Computed values

| formula | space group | system | method | remark | result | experimental value |
|---|---|---|---|---|---|---|
| caesium hexafluorotantalate (CsTaF6) | R-3, rhombohedral | on the lattice of TlTaF6 | DD-r²SCANH | - | computed min. direct gap 12.68 eV | - |
| xenon(II) fluoride (XeF2) | I4/mmm, tetragonal | -1.5% uniaxial strain along [001] | LDA | - | computed min. direct gap 2.249 eV | - |
| caesium uranate (Cs2UO4) | I4/mmm, tetragonal | +2.25% biaxial strain in the (001) plane | r²SCAN | - | computed min. direct gap 2.021 eV | - |
| KCuH3 | I4/mmm, tetragonal | on the lattice of KAuH3 | vdW-DF2 | - | computed min. direct gap 1.730 eV | - |
| C16H20S2 | P-1, triclinic | at 2 GPa | HSE06+D3(BJ) | - | computed min. direct gap 3.214 eV | - |
| ordered GeSe0.5Te0.5 | Cm, monoclinic | - | LDA | - | computed min. direct gap 0.344 eV | - |
| CsNa2VO4 | I-42m, tetragonal | - | DD-RSH-CAM | - | computed min. direct gap 7.740 eV | - |
| ordered Cd0.25Hg0.5Zn0.25Te | I-4, tetragonal | -0.8% biaxial strain in the (001) plane | HSE | - | computed min. direct gap 0.803 eV; strain energy 0.710 meV/atom; half-trace of the in-plane stress tensor (compression negative) -0.386 GPa | - |
| Hg3ZnSe4 | Amm2 | - | HSE | - | computed min. direct gap 0.302 eV | - |
| C4H5BrN2O | P-1, triclinic | at 1 GPa | r²SCAN+rVV10 | - | computed min. direct gap 3.912 eV | - |
| ordered Sn0.5Ge0.5Se | Pm, monoclinic | +1.5% uniaxial strain along [010], other dimensions held | HSE06@PBE | - | computed min. direct gap 1.402 eV | - |
| Ba4Zn2N2AsP | Pm, monoclinic | - | r²SCAN | - | computed min. direct gap 0.999 eV | - |
| Mg2In2O5 | P6_3/mmc, hexagonal | - | SCAN | - | computed min. direct gap 2.166 eV | - |
| C28H30O2S2 | P-1, triclinic | at 3 GPa | LDA | - | computed min. direct gap 0.536 eV | - |
| ordered AuAlSe0.5S1.5 | C2, monoclinic | on the lattice of Ag2Al2SeS3 | r²SCAN | - | computed min. direct gap 2.623 eV | - |
| 2H-ScCuO2 | P6_3/mmc, hexagonal | +1.5% uniaxial strain along [0001] | M06-2X | doubtful: the step to a band edge, which was taken from another method's bands, may not hold here | computed min. direct gap 7.083 eV | unstrained ScCuO2 (3-layer polytype, R-3m): optical gap 3.88 eV (powder, UV-vis absorption spectra) |